{"formula": "V2Si2B3O11", "sg": "R32", "xc": "DFT-PBE", "density [g/cc]": 3.45, "E_hull (compound itself excluded from the hull) [meV per atom]": 90, "cohesive energy per atom [eV per atom]": 6.42, "density of states at the Fermi level [per eV per atom]": 0.18}
{"formula": "AuAgK2S2", "sg": "Pmma", "xc": "DFT-r2SCAN", "volume [Å³/atom]": 27}
{"formula": "Ni3CoLaB4", "sg": "Pc", "case": "spin polarization neglected", "xc": "DFT-PBE", "density [g/cc]": 6.99, "cohesive energy per atom [eV per atom]": 5.78, "density of states at the Fermi level [per eV per atom]": 0.56}
{"formula": "lead manganite", "sg": "P6_3mc", "xc": "r2SCAN+U", "volume [Å³/atom]": 14}
{"formula": "Ag2SrAs2", "sg": "I4/mmm", "xc": "DFT-r2SCAN", "density [g/cc]": 6.77, "E_hull (compound itself excluded from the hull) [meV per atom]": 41, "cohesive energy per atom [eV per atom]": 3.18, "density of states at the Fermi level [per eV per atom]": 0.36}
{"formula": "La3V4O12", "sg": "Pmmm", "xc": "DFT-PBE", "volume [Å³/atom]": 12}
{"formula": "Gd3Ca4At17", "sg": "Cm", "xc": "DFT-r2SCAN", "enthalpy of formation [eV per atom]": -1.4}
{"formula": "MoCu2Se4", "sg": "I-42m", "xc": "r2SCAN+rVV10, harmonic", "r2SCAN-calculated lowest optical vibrational frequency at Γ (minus sign for imaginary modes) [1/cm]": 78, "maximum Γ-point phonon frequency ω_max (r²SCAN, no non-analytic term correction) [1/cm]": 337, "lowest phonon frequency at cell-doubling wave vectors from r2SCAN (negative values denote imaginary modes) [1/cm]": 31, "frequency of the leading phonon instability in r²SCAN (negative, 0 if no mode is unstable) [1/cm]": 0, "highest frequency in the r²SCAN phonon dispersion [1/cm]": 343, "first moment of the normalized r2SCAN phonon density of states [1/cm]": 168}
{"formula": "CoLa2Ge6", "sg": "Pm", "xc": "DFT-r2SCAN", "remark": "the magnetic order is undecided", "magnetic moment per atom [Bohr magnetons per atom]": 0.0}
{"formula": "Pt2Mo", "sg": "Immm", "case": "compare: mixture", "xc": "PBEsol against the same mixture", "ΔE vs. competing-phase mixture (PBEsol) [meV per atom]": -74}
{"formula": "MoCrCl6", "sg": "R-3", "xc": "r2SCAN+U+rVV10", "density [g/cc]": 3.51}
{"formula": "Cd2Na14O9", "sg": "P-3", "xc": "DFT-r2SCAN", "density [g/cc]": 3.12, "E_hull (compound itself excluded from the hull) [meV per atom]": 2, "cohesive energy per atom [eV per atom]": 3.08}
{"formula": "FeNi2O4", "sg": "Fd-3m", "xc": "DFT-r2SCAN", "maximum local moment m_max [μ_B]": 3.55, "μ_0M_s [T]": 0.34, "magnitude of the spin polarization at the Fermi level [%]": 100}
{"formula": "Mn2WB", "sg": "I4/mcm", "xc": "DFT-r2SCAN", "magnetic moment per atom [Bohr magnetons per atom]": 0.0}
{"formula": "L10 GaTi", "xc": "DFT-r2SCAN", "enthalpy of formation [eV per atom]": -0.5}
{"formula": "neodymium orthotantalate", "sg": "Pnma", "xc": "r2SCAN+rVV10", "bulk elastic modulus [GPa]": 130}
{"formula": "Pd3Se2S4", "sg": "P-1", "xc": "DFT-r2SCAN", "theoretical band gap [eV]": 1.1}
{"formula": "sodium phosphate dibasic", "sg": "P2_1", "xc": "DFT-r2SCAN", "magnetic moment per atom [Bohr magnetons per atom]": 0.0}
{"formula": "CoY7I12", "sg": "R-3", "xc": "r2SCAN+U+rVV10", "volume [Å³/atom]": 36}
{"formula": "copper metagermanate", "sg": "Pnma", "xc": "DFT-r2SCAN", "enthalpy of formation [eV per atom]": -1.3}
{"formula": "Re2Hg3O8S2", "sg": "R-3m", "xc": "DFT-HSE06", "theoretical direct gap Eg^dir [eV]": 4.87, "theoretical band-gap energy (incl. SOC) [eV]": 4.83, "density [g/cc]": 5.65, "E_hull (compound itself excluded from the hull) [meV per atom]": -20}
{"formula": "spinel AlFeNiO4", "sg": "Imma", "xc": "r2SCAN+U", "theoretical band gap [eV]": 1.5}
{"formula": "CoUGe", "sg": "Pnma", "xc": "DFT-r2SCAN", "remark": "the magnetic order is undecided", "magnetic moment per atom [Bohr magnetons per atom]": 0.4, "experiment": "saturation moment per atom = 0.017 μB (approximate value)"}
{"formula": "sulvanite-type copper tantalum selenide", "xc": "DFT-HSE06", "theoretical band gap [eV]": 2.5, "experiment": "band gap = 2.36 eV (powder, optical measurement)"}
{"formula": "SrLiP", "sg": "P-6m2", "xc": "LAK", "magnetic moment per atom [Bohr magnetons per atom]": 0.0}
{"formula": "NiK2Cl6", "sg": "Fm-3m", "xc": "DFT-HSE06", "theoretical direct gap Eg^dir [eV]": 1.55}
{"formula": "ZnMn2Ge", "sg": "I4/mmm", "xc": "DFT-r2SCAN", "density [g/cc]": 7.32, "cohesive energy per atom [eV per atom]": 3.08, "density of states at the Fermi level [per eV per atom]": 0.36}
{"formula": "cesium strontium iodide", "sg": "Cmcm", "xc": "r2SCAN+rVV10", "density [g/cc]": 4.29, "E_hull (compound itself excluded from the hull) [meV per atom]": 0, "cohesive energy per atom [eV per atom]": 3.33, "experiment": "CsSrI3 (Cmcm): density = 4.25 g/cm³ (single crystal, Eu-doped)"}
{"formula": "CoPS", "sg": "Pca21", "xc": "r2SCAN+rVV10", "enthalpy of formation [eV per atom]": -0.6}
{"formula": "Mn2NiLiF7", "sg": "P-1", "xc": "DFT-HSE06", "enthalpy of formation [eV per atom]": -2.8}
{"formula": "LuCsSe2", "sg": "P6_3/mmc", "xc": "DFT-PBE", "theoretical direct gap Eg^dir [eV]": 2.45}
{"formula": "FeLi2O3", "sg": "Cmc2_1", "xc": "r2SCAN+U", "maximum altermagnetic spin splitting [eV]": 0.26, "average altermagnetic (AM) splitting of opposite-spin bands [eV]": 0.035, "E(lowest non-altermagnetic order) − E(lowest altermagnetic order) [meV per magnetic atom]": 2.4}